Simulation summary

| formula | symmetry | system | experimental value | method | remark | result |
|---|---|---|---|---|---|---|
| DyRhZn | Pnma | - | - | r2SCAN | - | mean atomic volume 18.4 Å^3/atom |
| Y2Ni3IrGe4 | P4mm | - | - | r2SCAN | - | density ρ 8.48 g/cm^3; formation energy with respect to competing phases 51 meV per atom; cohesive energy of the solid 5.20 eV per atom; Fermi-level density of states 0.52 per eV per atom |
| LiDyO2 | Pnma | neutral vacancy on the O sublattice (V(O)) | - | r2SCAN | 4f moments left out | ΔM_tot per vacancy 0.00 μB |
| Ba2P2S5 | Pca2_1 | - | - | r²SCAN+rVV10 | - | mean atomic volume 25.8 Å^3/atom |
| Ti4Zn2O | C2/m | (111) slab | - | PBEsol | - | electron work function 4.19 eV |
| Ag2CdSiSe4 | I-42m | - | - | HSE06 | - | calculated min. direct gap 1.46 eV |
| Ca5V3O12 | Pnma | - | - | r²SCAN+U | the magnetic order is undecided | total magnetic moment per atom 0.05 μB per atom |
| monoclinic NaSbS2 | - | - | NaSbS2 (P-1): volume 23.95 Å³/atom (diffraction) | r2SCAN | - | mean atomic volume 24.4 Å^3/atom |